At the DFT-PBEsol level, a neutral Ti vacancy in Lu2TiO5 (C2/c) (32-atom cell) shows a theoretical widest gap near the Fermi level of 2.223 eV.

According to TASK, the point defect In_Ge in MgLa2GeO6 (R-3, No. 148) (sublattice concentration 1/4) has a theoretical widest gap near the Fermi level of 5.545 eV and a theoretical gap between filled and empty levels of 0.000 eV.

According to DFT-PBEsol, the point defect Hg_Tl (next to 2 At and 4 Br) in Tl4Br3At (Cmmm, No. 65) (sublattice concentration 1/16) has a theoretical widest gap near the Fermi level of 0.819 eV and a theoretical gap between filled and empty levels of 0.000 eV.

At the SOGGA level, the neutral point defect V_S (site 3 of 6) in MgCd2S3 (Cm, No. 8) (calculated in a cell of 36 atoms) shows a theoretical widest gap near the Fermi level of 2.076 eV and a theoretical gap between filled and empty levels of 2.076 eV.

At the HISS level, the point defect Ir_Si in tribarium silicate (I4/mcm, No. 140) (sublattice concentration 1/4) shows a theoretical widest gap near the Fermi level of 2.593 eV, a theoretical gap between filled and empty levels of 2.593 eV, a net spin moment of the cell of 1 μB and a largest spin moment on one atom of 0.459 μB.

At the r²SCAN+D3(BJ)-ATM level, the point defect N_Se (site 4 of 5) in a sheet of Pt4S3Se5 (20% N doping) shows a theoretical widest gap near the Fermi level of 0.680 eV and a theoretical gap between filled and empty levels of 0.000 eV.

At the HSE06+D3(BJ) level, Sn substituting for Bi in Bi2Sb2SeTe5 (C2/m) (1 in 6) shows a theoretical widest gap near the Fermi level of 0.319 eV and a theoretical gap between filled and empty levels of 0.000 eV.

According to hybrid DFT (HSE06), the point defect Se_P in Al8PAs7 (R3, No. 146) (sublattice concentration 1/4) has a theoretical widest gap near the Fermi level of 0.976 eV and a theoretical gap between filled and empty levels of 0.000 eV.

At the vdW-DF2 level, the neutral point defect V_Pb in PbSnS2 (P-1, No. 2) (calculated in a cell of 32 atoms) (remark: doubtful: the cells may differ in a second way, such as a distortion that only some of them made, so their differences needn't come from the stated change) shows a theoretical widest gap near the Fermi level of 0.285 eV and a theoretical gap between filled and empty levels of 0.285 eV. Experiment gives undoped PbSnS2 (Pnma) an optical gap of 1.05 eV.

According to hybrid DFT (HSE06), scheelite-type scandium vanadate (I4_1/a, No. 88) has a theoretical widest gap near the Fermi level of 4.117 eV and a theoretical gap between filled and empty levels of 4.117 eV. As measured, ScVO4 (I41/amd) has an optical gap of 3.49 eV (77 K, lowest band of the luminescence excitation spectrum).

According to DSH, α-magnesium sesquicarbide has a theoretical widest gap near the Fermi level of 2.961 eV and a theoretical gap between filled and empty levels of 2.961 eV.

According to DFT-PBEsol, the point defect In_Pb (site 2 of 2) in LiTlPb2O6 (R3, No. 146) (sublattice concentration 1/8) has a theoretical widest gap near the Fermi level of 0.262 eV and a theoretical gap between filled and empty levels of 0.000 eV.

At the DFT (LDA) level, Ga2Al3As4Sb (Imm2, No. 44) shows a theoretical widest gap near the Fermi level of 0.664 eV and a theoretical gap between filled and empty levels of 0.664 eV.

According to hybrid DFT (HSE06), NaAg3ZrSe4 (P-43m, No. 215) has a theoretical widest gap near the Fermi level of 2.164 eV and a theoretical gap between filled and empty levels of 2.164 eV.

According to HISS, the point defect Br_Cl (site 2 of 2) in Rb4AuICl2 (P2/m, No. 10) (sublattice concentration 1/8) has a theoretical widest gap near the Fermi level of 3.808 eV and a theoretical gap between filled and empty levels of 3.808 eV.

At the hybrid DFT (HSE06) level, the point defect As_O in rhombohedral potassium niobate (R3m, No. 160) (sublattice concentration 1/21) shows a theoretical widest gap near the Fermi level of 1.414 eV, a theoretical gap between filled and empty levels of 1.414 eV, a net spin moment of the cell of 1 μB and a largest spin moment on one atom of 0.407 μB.

At the PBEsol0 level, La2W2O9 (P-1) shows a theoretical widest gap near the Fermi level of 5.313 eV and a theoretical gap between filled and empty levels of 5.313 eV.

According to hybrid DFT (HSE06), hexagonal lithium peroxide has a theoretical widest gap near the Fermi level of 4.679 eV and a theoretical gap between filled and empty levels of 4.679 eV. In the lab, it shows an optical gap of 3.0 eV (powder, 295 K, UV/Vis diffuse reflectance).

According to HSE03, a neutral In vacancy (site 8 of 8) in a sheet of In4Se3S (32-atom cell) (remark: doubtful: the cells may differ in a second way, such as a distortion that only some of them made, so their differences needn't come from the stated change) has a theoretical widest gap near the Fermi level of 1.563 eV, a net spin moment of the cell of 1 μB and a largest spin moment on one atom of 0.251 μB.

At the HSE12s level, the neutral point defect V_O (next to 1 Ru) in Sr4RuGaO8 (Cmmm, No. 65) (calculated in a cell of 28 atoms) (remark: not the ground state; doubtful) shows a theoretical widest gap near the Fermi level of 1.470 eV.

At the optB86b-vdW level, the point defect Sb_Ge in orthorhombic germanium monosulfide (Pnma, No. 62) (sublattice concentration 1/16) shows a theoretical widest gap near the Fermi level of 0.648 eV and a theoretical gap between filled and empty levels of 0.000 eV. Experimentally, undoped GeS (Pnma) has a band gap of 1.65 eV.

According to hybrid DFT (HSE06), wolframite-type scandium niobate (P2/c, No. 13) has a theoretical widest gap near the Fermi level of 5.141 eV and a theoretical gap between filled and empty levels of 5.141 eV. Experimentally, ScNbO4 (P2/c) has a band gap of 4.8 eV (monoclinic wolframite-type, powder, UV-vis diffuse reflectance).

According to hybrid DFT (HSE06), the point defect In_Pb in lead sulfide (P6_3/mmc, No. 194) (sublattice concentration 1/18) has a theoretical widest gap near the Fermi level of 0.531 eV and a theoretical gap between filled and empty levels of 0.000 eV. In the lab, undoped PbS (phase not stated) shows a band gap of 0.41 eV (bulk crystal).

At the rVV10 level, the point defect S_O in H4CdCN2OCl2 (P-1, No. 2) (sublattice concentration 1/4) shows a theoretical widest gap near the Fermi level of 2.831 eV and a theoretical gap between filled and empty levels of 2.831 eV.